DFT results

We ran HSE06 on TiCuAl6 in Cmmm and found that its calculated band gap is 0.00 eV.
When BaSr2CaO4 in Cmmm (-1.6% biaxial strain in the (001) plane) is calculated with MS2, the calculated band gap is 3.00 eV.
We ran GFN1-xTB (tight binding) on hexagonal diamond Si and found that its calculated band gap is 0.47 eV. Experiment gives it a band gap of 1.2 eV (4-layer polytype, optical transmission).
When Zr6CSb in R-3 (on the lattice of Ti6CSb) is calculated with HISS+SOC, the calculated band gap is 0.00 eV.
We ran r²SCAN+D3(BJ) on CdScAsSe in R3m and found that its calculated band gap is 2.04 eV.
We ran HISS on Cs2MgI4 in I4/mmm and found that its calculated band gap is 3.99 eV.
We ran HSE06 on Heusler MnIr2Al in Fm-3m and found that its calculated band gap is 0.00 eV.
When Sr3Al2MoO9 in P-3m1 is calculated with PBEsol, the calculated band gap is 1.39 eV.
When BaAs2 in C2/c is calculated with HSE06, the calculated band gap is 0.00 eV.
We ran LDA (VWN) on CaLa2SnN in P4/mmm and found that its calculated band gap is 0.00 eV.
When Mo2Ru3Al in P4/mmm is calculated with HSE12s+SOC, the calculated band gap is 0.00 eV.
We ran HSE03+SOC on ZrNbSi in Ima2 (keeping the ZrWSi lattice) and found that its calculated band gap is 0.00 eV.